First-principles data

Ti2CaBaO6 in Amm2 by rigid-ion Morse (force field) (remark: doubtful) -> average volume per atom 12.1 Å³/atom
Mn2Cu9Sb in P4/mmm, at 4.5 GPa by PBEsol -> average volume per atom 12.4 Å³/atom
PtSnZrSe6 in P3m1 by rev-vdW-DF2 -> average volume per atom 24.0 Å³/atom
La2Pd4In3Si in P-4m2 by SevenNet-0 (machine-learned potential) -> average volume per atom 22.2 Å³/atom
SiH4 in C2/c, under an applied pressure of 4 GPa by PBEsol+D3 (remark: doubtful: it relaxed to a cell whose proportions differ from the given one's by over 8%) -> average volume per atom 8.2 Å³/atom
NiRbO6I in P312 by LDA -> average volume per atom 14.9 Å³/atom
Pd3Ga in Pm-3m by PET-MAD-S 1.6 (machine-learned potential) -> average volume per atom 14.6 Å³/atom
K2Pb2AsP in R3m by PBEsol -> average volume per atom 31.8 Å³/atom
MgGeTe2 in P4/mmm by r2SCAN -> average volume per atom 26.5 Å³/atom
C6H15N3O7 in P2_1, under an applied pressure of 0.5 GPa by BEEF-vdW -> average volume per atom 9.0 Å³/atom; vs measured: C6H15N3O7 (P21) at ambient pressure: volume = 8.83 Å³/atom (293 K, diffraction)
MoWRuO8 in Cm, (100) plane strained biaxially by -0.75% by MACE-MPA-0 (machine-learned potential) -> average volume per atom 13.9 Å³/atom
Al7PSb6 in I-4m2, +0.5% uniaxial strain along [100] by PBEsol -> average volume per atom 28.0 Å³/atom
AlFe in Pm-3m, (111) plane strained biaxially by -0.8% by r2SCAN (remark: doubtful: the cell's symmetry or starting geometry may have kept it from a lower structure) -> average volume per atom 12.6 Å³/atom; vs measured: unstrained AlFe (Pm-3m): volume = 12.32 Å³/atom (diffraction)
Ni2LuMgP2 in P-3m1 by PBEsol -> average volume per atom 14.9 Å³/atom
ErOs2 in Fd-3m by r2SCAN -> average volume per atom 17.6 Å³/atom
C5H8Te3 in C2/c by r2SCAN+rVV10 -> average volume per atom 15.0 Å³/atom
Ag2Co3Rh in Amm2 by HSE06 -> average volume per atom 14.7 Å³/atom
Rh3Hf2 in I4/mmm by PET-OMat-S (machine-learned potential) -> average volume per atom 16.9 Å³/atom
SnIr3Y3 in Cmcm by r2SCAN -> average volume per atom 21.6 Å³/atom
IFCl2 in P-1 by r2SCAN+D3(BJ) -> average volume per atom 26.3 Å³/atom
NaO3I in R3m by PBEsol -> average volume per atom 16.9 Å³/atom; vs measured: NaO3I (Pna21): volume = 14.94 Å³/atom (diffraction)
MnCs2Cl4 in I4/mmm by PBEsol (remark: not the ground state) -> average volume per atom 30.6 Å³/atom
Mo3NbSe6Te2 in P3m1, (0001) plane strained biaxially by -0.8% by rev-vdW-DF2 -> average volume per atom 21.7 Å³/atom
Ni7Si in P-6m2 by LDA -> average volume per atom 10.1 Å³/atom
Hg3Cd4Se3Te4 in R3m by PBEsol -> average volume per atom 31.8 Å³/atom
YMoN3 in Ama2 by BEEF-vdW -> average volume per atom 14.9 Å³/atom
PtIr2 in P-3m1 by rMS-RPBEl -> average volume per atom 14.3 Å³/atom
GaZr2B in R-3m, (11-20) plane strained biaxially by -1% by r2SCAN -> average volume per atom 17.5 Å³/atom
AlLiO2 in P6_3/mmc, under an applied pressure of 8 GPa by CHGNet 0.3.0 (machine-learned potential) -> average volume per atom 9.6 Å³/atom; vs measured: AlLiO2 (P41212) at ambient pressure: volume = 10.52 Å³/atom (diffraction)
CO2 phase III, under an applied pressure of 6 GPa by HSE06+D3 -> average volume per atom 11.1 Å³/atom; vs measured: CO2 (Pa-3) at ambient pressure: volume = 14.82 Å³/atom (150 K, diffraction)
Nb5B6 in Cmmm, (100) plane strained biaxially by -0.8% by PET-OMAD-S (machine-learned potential) -> average volume per atom 10.5 Å³/atom
TlHBr2 in I4/mcm by WC -> average volume per atom 26.9 Å³/atom